Computed values

NiCu3 in Cmmm, -2.4% biaxial strain in the (100) plane; DFT-PBE; atomic volume 11.4 Å3/atom
cubic sodium antimonide; DFT-PBEsol; atomic volume 25.8 Å3/atom; vs experiment: Na3Sb (P63/mmc): volume 29.48 Å³/atom (diffraction)